First-principles data

compound & space group & system & theory & remark & result & measured \\
\hline
NbTiGe & P6̄2m, no. 189 & - & DFT (r2SCAN) & - & enthalpy of formation -0.63 eV atom⁻¹ & - \\
cubic perovskite CsMgCl3 & Pm-3m & at 2 GPa & BLYP & - & total (electronic + ionic) dielectric constant 9.5 & - \\
CsZnInBr₂Cl₄ & C2, no. 5 & - & PET-OMAD-S (machine-learned potential) & - & volume 32.4 Å³ per atom & - \\
NbTaC₂ & R3̄m, no. 166 & - & DFT-PBEsol & - & ρ_0λ within the basal plane 7.529 10⁻¹⁶ Ω m²; out-of-plane (c-axis) ρλ product 8.775 10⁻¹⁶ Ω m² & - \\
CuNb₂O₆ & P1̄, no. 2 & - & TASK & not the ground state & maximum site-projected spin moment 0.681 Bohr magnetons & - \\
Ba₂SrIn₃Sn₃H₃ & R3, no. 146 & - & DFT (r2SCAN) & - & calculated VBM–CBM gap 0.71 eV & - \\
Ca₄CdAs & P4/mmm, no. 123 & - & r2SCAN+D3(BJ) & - & volume 31.7 Å³ per atom & - \\
Cs₂NaRhI₄Br₂ & C2/m, no. 12 & - & MACE-MPA-0+D3(BJ) (machine-learned potential) & - & incompressibility 10 GPa & - \\
P₂Se & P2₁/m, no. 11 & (001)-plane biaxial strain: -0.75% & rVV10 & - & strain energy per atom 0.810 meV/atom; average in-plane normal stress (+ tensile, − compressive) -0.779 GPa & - \\
Ti3NbN & Pm-3m & - & r2SCAN+SOC & - & volume 14.5 Å³ per atom & - \\
Ir₂PdGa₃ & P4/mmm, no. 123 & - & DFT (r2SCAN) & - & volume 14.1 Å³ per atom & - \\
Pt3Pd3Ag3In2Ga & Cmm2 & - & DFT (r2SCAN) & - & near-Fermi-level density of states (DOS, window half-width ≈ 0.4 eV) 0.282 states/eV per atom; G_VRH 43.21 GPa; E_VRH 118.2 GPa; highest Γ-point phonon frequency of the simulation cell 197.3 cm⁻¹; energy of mixing ΔE_mix (reference states: PtPdAgGa and PtPdAgIn, both in space group P4mm) 19.81 meV/atom; Poisson's ratio ν_H in the Hill approximation 0.368 & - \\
InGa5NP4As & R3 & - & GFN1-xTB (tight binding) & - & G_VRH 36.28 GPa; E_VRH 92.88 GPa; C11 120.5 GPa; C12 48.73 GPa; C13 36.38 GPa; C33 150.3 GPa & - \\
Hf₄S₂Se₅Te & P3m1, no. 156 & - & r2SCAN+D3(BJ) & without LO-TO splitting & top zone-centre optical mode 303 cm⁻¹ & - \\
SrLaSbS & R3m & - & DFT (r2SCAN) & - & volume 31.9 Å³ per atom & - \\
Ca₄N₂ClI & P6̄m2, no. 187 & at 8 GPa & hybrid DFT (HSE06) & - & lowest optical phonon frequency at Γ (imaginary shown as negative) 80.52 cm⁻¹ & - \\
CuInSe2 & P-4m2 & +1.5% biaxial strain in the (001) plane & DFT (LDA) & - & volume 24.3 Å³ per atom & unstrained CuInSe2 (I-42d): volume = 24.30 Å³/atom (293 K, diffraction) \\
KNa₂AuS₂ & Pnnm, no. 58 & - & DFT-PBEsol & - & enthalpy of formation -0.88 eV atom⁻¹ & - \\
MgCdSe₂ & Pmn2₁, no. 31 & - & DFT (r2SCAN) & without LO-TO splitting & top zone-centre optical mode 278 cm⁻¹ & - \\
MnCuZn6 & P4/mmm & -2% biaxial strain in the (001) plane & DFT-PBEsol & without LO-TO splitting & top zone-centre optical mode 237 cm⁻¹ & - \\
CdAl₂SeTe₃ & P1, no. 1 & - & DFT-PBEsol & - & enthalpy of formation -0.49 eV atom⁻¹ & - \\
RuN2 & Pnnm & - & hybrid DFT (HSE06) & - & enthalpy of formation 0.35 eV atom⁻¹ & - \\
RbLaSSe & R3m, no. 160 & at the lattice parameters of CsLaSSe & DFT (r2SCAN) & - & nearest-neighbor distance averaged over all atoms 3.137 Å; mean Rb-site bond distance (CN = 6) 3.576 Å & - \\
SrLa₂Se₄ & Fd3̄m, no. 227 & - & r2SCAN+D3(BJ) & doubtful: it includes the strain energy of another functional's geometry & enthalpy of formation -2.25 eV atom⁻¹ & - \\